DFT results

[LAK] tetragonal MgSc4Co5 (P4/mmm): density of states within about 0.2 eV of the Fermi level = 0.328 states/eV per atom
[PBE0@PBE] Y4HfZr3O14 (R-3m), +1.5% biaxial strain in the (0001) plane: computed smallest direct gap = 5.480 eV
[TASK] tetragonal TaCoSi (P4/nmm): reflectance at 589 nm = 48.11 %, refractive index at 589 nm = 4.078, extinction coefficient at 589 nm = 2.377, refractive index at 193 nm = 1.542, extinction coefficient at 193 nm = 2.952
[SCAN] BiNiO3 (R-3c): density of states within about 0.2 eV of the Fermi level = 0.364 states/eV per atom
[SevenNet-l3i5 (machine-learned potential)] rhombohedral SbGaF6 (R-3): elastic constant C44 = 35.07 GPa, Poisson's ratio (Hill average) = 0.069, longitudinal speed of sound in a polycrystal = 3.348 km/s, transverse speed of sound in a polycrystal = 2.277 km/s, elastic Debye temperature = 295.5 K
[HSE06] LiHfRhGe (F-43m): computed smallest direct gap = 2.512 eV, hole mass (harmonic mean over directions) = 0.512 m_e, shear modulus (Hill average) = 77.82 GPa, Young's modulus (Hill average) = 200.3 GPa, elastic constant C11 = 217.3 GPa, elastic constant C12 = 126.5 GPa
[LDA] Ti6W5Rh (Immm): density of states within about 0.4 eV of the Fermi level = 1.214 states/eV per atom
[r2SCAN] monoclinic K3Ag2AuAs2 (C2/m): volume = 27.6 Å³ per atom
[BEEF-vdW] orthorhombic Hg3ZnS4 (Amm2), ordered variant in Imm2 (remark: doubtful: it includes the strain energy of another functional's geometry): energy of formation = -0.22 eV per atom
[r2SCAN+D3(BJ)] Sn3SiS4Se4 (P2/m): volume = 23.7 Å³ per atom
[r2SCAN] HfAlS2 (R-3m): elastic constant C33 = 119.2 GPa, elastic constant C44 = 23.81 GPa, Poisson's ratio (Hill average) = 0.126, longitudinal speed of sound in a polycrystal = 3.982 km/s, transverse speed of sound in a polycrystal = 2.605 km/s, elastic Debye temperature = 308.8 K
[r2SCAN] rhombohedral Pd4Cd3 (R-3), lattice parameters set to Pd4In3 values: density of states within about 0.4 eV of the Fermi level = 0.353 states/eV per atom, elastic constant C11 = 170.6 GPa, elastic constant C12 = 91.35 GPa, elastic constant C13 = 71.22 GPa, elastic constant C33 = 202.9 GPa, elastic constant C44 = 12.55 GPa
[PBEsol] Cs2MnF4 (I4/mmm) (remark: not the ground state): bulk modulus = 35 GPa
[HSE06] tetragonal RuRhCo2Al4 (I4/mmm), -1.5% isotropic strain within the (001) plane: computed band gap = 0.00 eV
[r2SCAN] monoclinic LuNbO4 (P2/c): energy of formation = -3.47 eV per atom
[evGW0@r2SCAN] trigonal LaBiAl2O6 (P-3m1): computed smallest direct gap = 4.113 eV, median energy of the optical transitions = 9.716 eV
[evGW0@PBEsol] C4H3F2N (Pbca), at 3 GPa: computed band gap = 5.74 eV
[CHGNet 0.3.0 (machine-learned potential)] orthorhombic Pd3Zn (Cmmm), lattice parameters set to Pd3Au values: bulk modulus = 108 GPa
[PBEsol+D3] ZnO (F-43m): volume = 11.8 Å³ per atom [expt.: ZnO (P63mc): volume = 11.90 Å³/atom (298 K, diffraction)]
[PET-OMAD-S (machine-learned potential)] tetragonal Ca2Au5Al2 (P4/mmm): elastic constant C44 = 8.07 GPa, Poisson's ratio (Hill average) = 0.442, longitudinal speed of sound in a polycrystal = 2.998 km/s, transverse speed of sound in a polycrystal = 0.964 km/s, elastic Debye temperature = 120.7 K
[HSE06] orthorhombic InGa4AlP6 (Pmm2): computed band gap = 2.25 eV
[r2SCAN] HfZrPt2AlBi (I-4), +2% uniaxial strain along [001], other dimensions held: hole mass (harmonic mean over directions) = 0.516 m_e, energy relative to the unstrained cell = 5.340 meV/atom, uniaxial stress, positive in tension = 3.956 GPa
[LDA] tetragonal TaPdNi2 (P4/mmm): density of states within about 0.2 eV of the Fermi level = 1.260 states/eV per atom, mean Fermi velocity = 1.983 10⁵ m/s
[PBEsol] trigonal Co2Al2Ge (P-3m1): energy of formation = -0.46 eV per atom